{"formula": "NaPb2LaI8", "sg": "P2/m", "xc": "r2SCAN+rVV10", "volume [Å³ per atom]": 43.1}
{"formula": "LiNb4O6", "sg": "Pmmm", "xc": "r2SCAN meta-GGA", "volume [Å³ per atom]": 12.8}
{"formula": "C15H12Br2N2", "sg": "P-1", "xc": "r2SCAN+rVV10", "volume [Å³ per atom]": 10.7}
{"formula": "Ba2NiBiN", "sg": "P4/mmm", "xc": "r2SCAN+rVV10", "volume [Å³ per atom]": 26.2}
{"formula": "C4H9N3O2", "sg": "P2_1/c", "xc": "r2SCAN+rVV10", "volume [Å³ per atom]": 8.5, "observed": "volume = 8.97 Å³/atom (298 K, diffraction)"}
{"formula": "Ca8IrGa2", "sg": "C2/m", "xc": "r2SCAN meta-GGA", "volume [Å³ per atom]": 29.3}
{"formula": "Zr6GeAs3P2", "sg": "C2/m", "xc": "r2SCAN meta-GGA", "volume [Å³ per atom]": 19.8}
{"formula": "UTaB4", "sg": "P6/mmm", "xc": "r2SCAN meta-GGA", "volume [Å³ per atom]": 10.1}